DFT results

DFT-PBEsol predicts that ZrTiN2 [P2/m] (-1.2% uniaxial strain along [001]) has an electronic DOS in a window of about ±0.4 eV centered on the Fermi energy of 0.372 states/eV per atom, a strain energy per atom of 1.745 meV/atom and a stress along the uniaxial loading direction (positive for tension) of -4.478 GPa.
PET-OMat-S (machine-learned potential) predicts that La2TiScO6 [P4/mmm] has a wavenumber of the lowest-lying optical phonon at the Brillouin zone centre (negative if imaginary) of -116.7 cm^-1.
DFT-PBEsol predicts that TiNbN2 [Pmm2] has an electronic DOS in a window of about ±0.2 eV centered on the Fermi energy of 0.603 states/eV per atom, a ⟨v_F⟩ of 2.877 10⁵ m/s, a G_Hill of 185.7 GPa, a Hill-averaged Young's modulus of 462.0 GPa, a VRH Poisson's ratio of 0.244 and a v_L (polycrystal) of 8.886 km s⁻¹.
DFT (LDA) gives a sheet of AlCoP2S6 an ionisation energy of 4.84 eV.
DFT-PBE predicts that monoclinic MoMnB8 [P2/m, monoclinic] has an electronic DOS in a window of about ±0.2 eV centered on the Fermi energy of 0.130 states/eV per atom, a spin polarization near E_F of 16.05 % and a maximum local spin moment of 0.699 μB.
DFT-PBE predicts that CaV2As2 [P-3m1] (+1.5% biaxial strain in the (0001) plane, other dimensions held) has a calculated band gap of 0.00 eV.
DFT-PBE predicts that a sheet of HfW2S3Se3 has an E_vac − E_CBM of 5.29 eV.
DFT-PBEsol predicts that hexagonal GaN [P6_3/mmc, hexagonal] (remark: doubtful: it includes the strain energy of another functional's geometry) has an energy relative to wurtzite of 573.3 meV/atom.
DFT (r2SCAN) gives rhombohedral BiAlO3 [R3m, rhombohedral] (+3% biaxial strain in the (0001) plane, other dimensions held) (remark: doubtful) a longest O bond length in the first coordination shell of 2.033 angstrom.
DFT-PBEsol predicts that trigonal In5GaN4As2 [P31m, trigonal] has a ΔE_f of 0.07 eV/atom.
DFT-PBE gives body-centered tetragonal ZnO a cell volume per atom of 13.0 A^3/atom. As measured, ZnO (P63mc) has a volume of 11.90 Å³/atom (293 K, diffraction).
SevenNet-l3i5+D3(BJ) (machine-learned potential) predicts that orthorhombic SrCaSn2O6 [Imm2, orthorhombic] has a ΔE_f of -2.34 eV/atom.